Calculated properties

Mn₅Al₈ intermetallic (space group C2/m)
functional: r2SCAN meta-GGA
incompressibility: 100 GPa

Y₂Ir₆Be intermetallic (space group Fm3̄m)
functional: r2SCAN meta-GGA
incompressibility: 212 GPa

Ba3Sr4Ge13 (space group P3)
functional: r2SCAN meta-GGA
incompressibility: 46 GPa

Li₄TaN₃ (lithium tantalum nitride) (space group Ibca)
functional: r2SCAN meta-GGA
incompressibility: 90 GPa

Mo₄Nb₂Hf₂₆C₁₉N₁₃ (space group Pmmm)
functional: r2SCAN meta-GGA
incompressibility: 264 GPa

MgInGaF₆ (magnesium indium gallium fluoride) (space group Pnma)
functional: r2SCAN meta-GGA
incompressibility: 49 GPa

Al₄Ta₄Si₂C₉ (space group P3̄m1)
functional: r2SCAN meta-GGA
incompressibility: 240 GPa

Cd₂GeTe₄ (space group P4̄2m)
functional: r²SCAN+rVV10
incompressibility: 32 GPa

Ga₃BAs₄ (space group I4̄2m)
functional: r2SCAN meta-GGA
incompressibility: 85 GPa

NdCuS₂ (neodymium copper sulfide) (space group P2₁/c)
functional: r2SCAN meta-GGA
incompressibility: 81 GPa

YCdAsSe (space group P-3)
functional: r²SCAN+rVV10
incompressibility: 58 GPa

ScVRu₂ intermetallic (space group P4/mmm)
functional: r2SCAN meta-GGA
incompressibility: 209 GPa

angelellite (Fe₄O₁₁As₂)
functional: r2SCAN meta-GGA
incompressibility: 130 GPa

TlCa₅Co₂Se₈O₂₄ (space group C2)
functional: r²SCAN+U
incompressibility: 51 GPa

Ac₃MnSi₅ (actinium manganese silicide) (space group Fdd2)
functional: r2SCAN meta-GGA
incompressibility: 71 GPa

Ba₃MoO₆ (barium molybdenum oxide) (space group P1)
functional: r2SCAN meta-GGA
incompressibility: 94 GPa

Tl2HfO3 (space group Pnma)
functional: r²SCAN+rVV10
incompressibility: 27 GPa

Zr₄Pd₃CuPb₄ intermetallic (space group P4̄3m)
functional: r2SCAN meta-GGA
incompressibility: 115 GPa

Ba₄Fe₃CrS₈O₃₂ (space group P1)
functional: r²SCAN+U
incompressibility: 39 GPa

lanthanum monoiodide (space group P6₃/mmc)
functional: r²SCAN+rVV10
incompressibility: 48 GPa

CrTa₁₂O₃₃ (chromium tantalum oxide) (space group C2)
functional: r2SCAN meta-GGA
incompressibility: 191 GPa

Co₃Be₂Si (cobalt beryllium silicide) (space group P3̄m1)
functional: r2SCAN meta-GGA
incompressibility: 238 GPa

GeNb₅WSeS₆ (space group Pm)
functional: r2SCAN meta-GGA
incompressibility: 91 GPa

rhombohedral antimony(III) telluride
functional: r²SCAN+D4
incompressibility: 28 GPa
lab value: bulk modulus 36.1 GPa (alpha, rhombohedral, powder, equation of state from earlier experiments)